Ti₂HfN₃ (space group Immm, no. 71), (001)-oriented surface, 13.7 Å thick by SevenNet-l3i5 (machine-learned potential) => surface energy 2.41 J/m2
C49 TiSi₂ (space group Cmcm, no. 63) by SevenNet-0 (machine-learned potential) => E_form -0.60 eV per atom [lab value: TiSi2 (Fddd): formation enthalpy = -160 kJ/mol (mass spectrometry)]
ordered Ta₀.₅Nb₀.₅P (space group Pmm2, no. 25), (010)-oriented surface, 11.6 Å thick by MACE-MPA-0 (machine-learned potential) => surface energy 2.37 J/m2
Bi₂Se (space group P-3m1, no. 164), Cl substituting for Se (6-fold site), 1/12 substitution by r2SCAN meta-GGA => N(E) within ~0.4 eV of E_F 0.459 states/eV per atom
β-H₂CdO₂, 2D sheet, 1L by PBE+D3(BJ) => cleavage energy 0.53 J/m2
PdPtSi₂ (space group Pmc2₁, no. 26), (110)-oriented surface, 9.2 Å thick by DFT (PBEsol) (remark: doubtful: it includes the strain energy of another functional's geometry) => surface energy 1.31 J/m2
ZrSrO₂ (space group R3m, no. 160), (11-20)-oriented surface, 7.3 Å thick by HSE06 hybrid DFT (remark: doubtful) => IP 2.67 eV
ReSSe (space group R3m), sheet, 1 layer by PBE+D3(BJ) => mean nearest-neighbour (NN) spacing 2.445 Å, thickness between the outermost atoms 3.454 Å, lattice parameter a 3.089 Å
γ-Ge₃N₄ (space group Fd-3m, no. 227), Ga substituting for Ge (4-fold site), 1/12 substitution by DFT (PBEsol) (remark: doubtful: the moment doesn't fit the electron count, so bands are partly filled on this k-mesh) => calculated widest band gap in the vicinity of the Fermi level 2.210 eV, calculated energy separation between the highest filled and lowest empty states 0.000 eV
Tl₄O₃ (space group P2₁/m, no. 11), 2D sheet, 1L by DFT-LDA => conduction band minimum below the vacuum level 3.88 eV
ordered Cd₀.₇₅Zn₀.₂₅Se₀.₅Te₀.₅ (space group P3m1, no. 156), neutral Te on the Se site (next to 3 Cd and 1 Zn), 32-site supercell, all Δμ = 0 relative to the elemental phases by MACE-MPA-0 (machine-learned potential) => defect formation enthalpy ΔH_f 0.42 eV
In2GaTe2Se (space group P3m1) by DFT (PBEsol) => bulk modulus 50 GPa
ordered GaTe₀.₅Se₀.₅ (space group P-6m2, no. 187) by PBE+D3(BJ) => lattice parameter a 3.940 Å, unit-cell edge length c 16.30 Å
ordered Ba₀.₅Sr₀.₅TiO₃ (space group P4mm, no. 99), neutral Ti vacancy (site 1 of 2), 30-site supercell by DFT (PBEsol) => M_tot per cell 3.989 μB, maximum site-projected spin moment 0.533 μB
GaVO₃ (space group R-3, no. 148) by vdW-DF2 => calculated band-gap energy 0.00 eV
Ti2CN (space group Pmmn), (001) surface, 6.0 Å film by DFT (PBEsol) => E_vac − E_F 4.05 eV
SrMgO2 (space group Pnma), (001) surface, 17.1 Å film by r2SCAN meta-GGA => conduction band minimum below the vacuum level 2.49 eV
wulfenite (MoPbO₄) (space group I4₁/a, no. 88), (001)-oriented surface, 12.0 Å thick by HSE06@PBE => calculated band-gap energy 3.84 eV
MgSiO3 (space group C2/m), (100) surface, 12.3 Å film by vdW-DF => IP 7.84 eV
Si₄GeC₃ (space group P-43m, no. 215), neutral Si on the Ge site, 32-site supercell by DFT (PBEsol) (remark: doubtful) => N(E) within ~0.4 eV of E_F 0.110 states/eV per atom
wurtzite GaAs (space group P6₃mc, no. 186), (10-10)-oriented surface, 3.4 Å thick by HSE06@PBE => IP 5.72 eV [lab value: GaAs (F-43m): ionisation energy = 5.5 eV (photoemission threshold)]
NiFeAs₄ (space group R-3m, no. 166) by PET-OMat-S (machine-learned potential) => elastic stiffness c44 39.42 GPa, Poisson's ratio (Voigt–Reuss–Hill average) 0.379, isotropic aggregate V_P 4.912 km/s, v_t (polycrystal) 2.167 km/s, Debye temperature derived from elastic moduli 288.0 K
Cu3PS4 (space group Pmn21), neutral P interstitial, 32-atom cell, from the pure elements by DFT (PBE) => defect formation enthalpy ΔH_f 2.08 eV
InGaSb2 (space group P3m1), (11-20) surface, 4.4 Å film by DFT (PBEsol) => conduction band minimum below the vacuum level 3.82 eV